{"formula": "t-hafnia", "observed": "HfO2 (P21/c): volume 11.53 Å³/atom (diffraction)", "xc": "DFT-LDA", "atomic volume [A^3/atom]": 10.6}
{"formula": "Cd13Fe", "sg": "C2/m", "case": "-3% axial strain in the [010] direction", "xc": "GGA-PBEsol", "atomic volume [A^3/atom]": 19.9}
{"formula": "Ru2LaGe2", "sg": "I4/mmm", "xc": "GGA-PBEsol", "atomic volume [A^3/atom]": 18.3}
{"formula": "indium monoselenide (InSe)", "sg": "I4/mcm", "xc": "DFT-LDA", "atomic volume [A^3/atom]": 25.3}
{"formula": "ordered Hf0.5Zr0.5Se2", "sg": "C2/m", "case": "(100)-plane biaxial strain: +1%", "xc": "PET-OMat-S+D3(BJ) (machine-learned potential)", "atomic volume [A^3/atom]": 24.7}
{"formula": "Cu2Ni2Co", "sg": "R3m", "case": "(0001)-plane biaxial strain: -0.75%", "xc": "EAM (force field)", "atomic volume [A^3/atom]": 11.2}
{"formula": "potassium hexachlorotantalate(IV) (K2TaCl6)", "sg": "Fm-3m", "observed": "volume 27.72 Å³/atom (293 K, diffraction)", "xc": "GGA-PBEsol", "atomic volume [A^3/atom]": 26.0}
{"formula": "Al5NP2As2", "sg": "R3m", "xc": "CHGNet 0.3.0 (machine-learned potential)", "atomic volume [A^3/atom]": 19.5}
{"formula": "TaZrCN", "sg": "P4/mmm", "case": "+0.8% axial strain in the [001] direction", "xc": "r²SCAN", "atomic volume [A^3/atom]": 11.7}
{"formula": "NiPtCu2", "sg": "Cmmm", "xc": "PET-OMat-S (machine-learned potential)", "atomic volume [A^3/atom]": 12.7}
{"formula": "Al3P2As", "sg": "Imm2", "case": "-1% uniaxial strain along [001]", "xc": "GFN1-xTB (tight binding)", "atomic volume [A^3/atom]": 21.4}
{"formula": "In2AlAsSb2", "sg": "P3m1", "xc": "GGA-PBE", "atomic volume [A^3/atom]": 32.2}
{"formula": "CuPd3", "sg": "Cmmm", "case": "(001)-plane biaxial strain: -0.8%", "xc": "PET-OMAD-S (machine-learned potential)", "atomic volume [A^3/atom]": 13.7}
{"formula": "epsilon-dititanium nitride", "case": "(001)-plane biaxial strain: +0.5%", "observed": "unstrained Ti2N (P42/mnm): volume 12.37 Å³/atom (diffraction)", "xc": "GFN1-xTB (tight binding)", "atomic volume [A^3/atom]": 12.4}
{"formula": "ordered Sn0.5Si0.5O2", "sg": "F-43m", "xc": "GGA-PBE", "atomic volume [A^3/atom]": 22.9}
{"formula": "Ni6Pt5Mn", "sg": "P4/mmm", "case": "(001)-plane biaxial strain: +1%", "xc": "r²SCAN", "atomic volume [A^3/atom]": 13.1}
{"formula": "hcp osmium", "observed": "volume 13.99 Å³/atom (diffraction)", "xc": "MACE-MPA-0 (machine-learned potential)", "atomic volume [A^3/atom]": 14.2}
{"formula": "ordered GaP0.875As0.125", "sg": "R3", "case": "(0001)-plane biaxial strain: -2%", "xc": "SevenNet-l3i5 (machine-learned potential)", "atomic volume [A^3/atom]": 19.0}
{"formula": "Al2Ga3InN6", "sg": "Cm", "case": "(010)-plane biaxial strain: +3%", "xc": "GGA-PBEsol", "atomic volume [A^3/atom]": 12.2}
{"formula": "Y2InGaO6", "sg": "P-6m2", "xc": "SevenNet-0 (machine-learned potential)", "atomic volume [A^3/atom]": 13.7}
{"formula": "Ti3NbO8", "sg": "C2/m", "case": "(001)-plane biaxial strain: +2.4%", "xc": "GFN1-xTB (tight binding)", "atomic volume [A^3/atom]": 9.7}
{"formula": "VHfN2", "sg": "P4/mmm", "xc": "GGA-PBE", "remark": "not the ground state", "atomic volume [A^3/atom]": 10.5}
{"formula": "IrMoSiGe", "sg": "Pmm2", "xc": "GGA-PBE", "atomic volume [A^3/atom]": 14.3}
{"formula": "SnAl2O5", "sg": "Cmcm", "xc": "GGA-PBEsol", "atomic volume [A^3/atom]": 11.1}